Simulation summary

| Crystal | Space group | System | Method | Remark | Result | lab value |
|---|---|---|---|---|---|---|
| Hf | R-3m | - | PBEsol | - | atomic volume 21.6 A^3/atom | Hf (P63/mmc): volume = 22.38 Å³/atom (diffraction) |
| NbCo2 | P63/mmc | -1.6% biaxial strain in the (0001) plane | PET-OMat-S (machine-learned potential) | - | atomic volume 12.4 A^3/atom | unstrained NbCo2 (Fd-3m): volume = 12.95 Å³/atom (diffraction) |
| MnGaAl3 | Imma | spins alternating (110) planes | LDA | doubtful: it includes the strain energy of another functional's geometry | ΔE vs. FM start -1.43 meV per Mn atom | - |
| MgPd5Cd2 | I4/mmm | - | r2SCAN | - | E_f -0.48 eV atom⁻¹ | - |
| MnRu2PtNi4 | P4/mmm | - | r2SCAN | doubtful | bulk modulus B 186 GPa | - |
| Ti2Sn | P6_3/mmc | +2.4% biaxial strain in the (10-10) plane | HSE06 | - | atomic volume 18.5 A^3/atom | unstrained Ti2Sn (P63/mmc): volume = 17.81 Å³/atom (diffraction) |
| Ag2Bi2ZrO4Se2 | I4/mmm | +1.5% biaxial strain in the (001) plane | r2SCAN | - | hole effective mass (harmonic mean over directions) 0.656 m_e; median optical transition energy E_med 4.418 eV; E_strained − E_unstrained 5.799 meV per atom; average of the two in-plane principal stresses (tension taken as positive) 3.789 GPa | - |
| Na3Cu3Zn2NiO6 | P31m | - | r2SCAN | - | density 5.086 g/cm³; mean NN distance 2.019 angstrom; a 5.507 angstrom; unit-cell parameter c 6.776 angstrom; average distance from the Cu site to its 3 nearest neighbors 1.991 angstrom | - |
| α-Cr | - | +0.5% biaxial strain in the (001) plane | OFR2 | - | near-Fermi-level density of states (DOS, window half-width ≈ 0.2 eV) 0.658 states/eV per atom; average Fermi velocity 5.407 10⁵ m/s; E_strained − E_unstrained 0.998 meV per atom; average of the two in-plane principal stresses (tension taken as positive) 2.947 GPa | - |
| CoCu2Al3 | P-3m1 | - | MACE-MPA-0 (machine-learned potential) | - | atomic volume 12.5 A^3/atom | - |
| Ag2InSn | P21/m | - | HSE06 | doubtful: it relaxed to a cell whose proportions differ from the given one's by over 8% | atomic volume 21.7 A^3/atom | - |
| LuAgO2 | P6_3/mmc | - | MACE-MPA-0 (machine-learned potential) | - | bulk modulus B 106 GPa | - |